[HISS] hexagonal MgLuZn in P-62m (remark: doubtful: it relaxed to a cell whose proportions differ from the given one's by over 8%): atomic volume = 21.9 Å^3/atom
[optPBE-vdW] orthorhombic Sr3SeTe2 in Immm: atomic volume = 35.8 Å^3/atom
[MACE-MPA-0 (machine-learned potential)] TlNO3 in R3m (remark: doubtful: it relaxed to a cell whose proportions differ from the given one's by over 8%): atomic volume = 19.0 Å^3/atom [measured: TlNO3 (Pnma): volume 15.61 Å³/atom (300 K, diffraction)]
[AM05] monoclinic La2NiIr in Cm: atomic volume = 26.9 Å^3/atom
[HSE] tetragonal Sc2SnO2 in I4/mmm: atomic volume = 17.0 Å^3/atom
[MACE-MPA-0 (machine-learned potential)] TaNbNi in Ima2: atomic volume = 15.9 Å^3/atom
[DFT-LDA] monoclinic PdAuO2 in P2/m: atomic volume = 13.2 Å^3/atom
[GGA-PBEsol] trigonal ordered Ga2.5Al0.5N2Sb in P3m1: atomic volume = 15.9 Å^3/atom
[r²SCAN] tetragonal CsSrH2F in P4/mmm, P = 1 GPa: atomic volume = 21.6 Å^3/atom
[PET-MAD-S 1.6+D3(BJ) (machine-learned potential)] orthorhombic ordered Ba0.75Ca0.25Te in Cmmm, (001)-plane biaxial strain: -2%: atomic volume = 39.1 Å^3/atom
[GGA-PBEsol] hexagonal Cd2MnS3 in P6_3mc (remark: not the ground state): atomic volume = 23.5 Å^3/atom
[Stillinger-Weber (force field)] trigonal ordered ZnSe0.5Te0.5 in P3m1: atomic volume = 25.6 Å^3/atom
[r²SCAN] tetragonal YScIn2N4 in I4/mmm, P = 8 GPa: atomic volume = 12.4 Å^3/atom
[DFT-LDA] tetragonal hafnium oxide, P = 7.5 GPa: atomic volume = 10.3 Å^3/atom [measured: HfO2 (P21/c) at ambient pressure: volume 11.53 Å³/atom (diffraction)]
[rVV10] orthorhombic As2OS2 in Cmc2_1: atomic volume = 20.4 Å^3/atom
[GGA-PBEsol] SrCaMg4Ga2Sn2 in Amm2: atomic volume = 24.7 Å^3/atom